Computed values

r2SCAN predicts that Sc2InSe [R-3m] (-3% uniaxial strain along [11-20]) has an average volume per atom of 22.2 Å³/atom.
r2SCAN gives Mg3PbSe2Te2 [Fmm2] an average volume per atom of 32.5 Å³/atom.
r2SCAN predicts that GeGa2S4 [I-4m2] has an average volume per atom of 18.8 Å³/atom.
HSE06 predicts that tetragonal La4BiS7 [#115] has an average volume per atom of 23.9 Å³/atom.
r2SCAN predicts that Ti5Pd2 [I4/mmm] has an average volume per atom of 16.4 Å³/atom.
r2SCAN predicts that La5As4Bi [I4/mmm] has an average volume per atom of 31.2 Å³/atom.
PET-OMat-S (machine-learned potential) gives tetragonal ZrFeGa5 [#123] an average volume per atom of 16.4 Å³/atom.
In the lab, KCuGaF6 (P21/c) shows a volume of 13.52 Å³/atom (diffraction). BEEF-vdW predicts that monoclinic KCuGaF6 [#5] has an average volume per atom of 16.1 Å³/atom.
mBEEF predicts that Na5CuN2 [I4/mmm] (+1% uniaxial strain along [001]) has an average volume per atom of 22.7 Å³/atom.
SevenNet-0 (machine-learned potential) gives tetragonal MgTi4Co5 [#123] an average volume per atom of 13.7 Å³/atom.
rev-vdW-DF2 predicts that triclinic WOBr2I2 [#1] has an average volume per atom of 28.7 Å³/atom.
PBEsol gives hexagonal Ti4InCN2 [#187] an average volume per atom of 11.9 Å³/atom.
rev-vdW-DF2 gives orthorhombic GaAlB6N8 [#25] (1 GPa) an average volume per atom of 9.8 Å³/atom.
Experiment gives C22H14N2 (P21/c) at ambient pressure a volume of 9.59 Å³/atom (293 K, diffraction). r2SCAN+D3(BJ)-ATM gives C22H14N2 [P21/c] (at 3 GPa) an average volume per atom of 8.0 Å³/atom.
MS2 gives Sn3As4 [P-43m] (at 2 GPa) an average volume per atom of 26.0 Å³/atom.
PBEsol gives monoclinic Rb3KZn2Pb2 [#6] ((001) biaxial strain, ε = -0.75%) an average volume per atom of 37.9 Å³/atom.
SevenNet-l3i5+D3(BJ) (machine-learned potential) predicts that α-KrF2 (1 GPa) has an average volume per atom of 18.8 Å³/atom.
PET-OMat-S (machine-learned potential) gives Ti5Ru3 [P4/mmm] (+1.6% biaxial strain in the (100) plane) an average volume per atom of 15.5 Å³/atom.
PET-OMat-S (machine-learned potential) gives orthorhombic Nb8Co3Cu [#21] an average volume per atom of 15.8 Å³/atom.
HSE06 gives tetragonal Pb4CdTe5 [#139] ((001) biaxial strain, ε = +1%) an average volume per atom of 33.9 Å³/atom.
When unstrained PdS2 (Pbca) is measured, the volume is 18.99 Å³/atom (diffraction). SevenNet-l3i5 (machine-learned potential) gives orthorhombic PdS2 [#58] ((100) biaxial strain, ε = +2.4%) an average volume per atom of 18.4 Å³/atom.
Experimentally, LiGaSe2 (Pna21) has a volume of 22.98 Å³/atom (diffraction). HSE06 predicts that LiGaSe2 [I-42d] has an average volume per atom of 23.4 Å³/atom.
In the lab, unstrained AgIn2 (I4/mcm) shows a volume of 22.17 Å³/atom (diffraction). MACE-MPA-0 (machine-learned potential) predicts that CuAl2-type AgIn2 ([110] axis strained uniaxially by +0.5%) has an average volume per atom of 23.3 Å³/atom.
PET-OMat-S (machine-learned potential) predicts that InGaZnO4 [R3m] (+3% biaxial strain in the (11-20) plane) has an average volume per atom of 12.6 Å³/atom.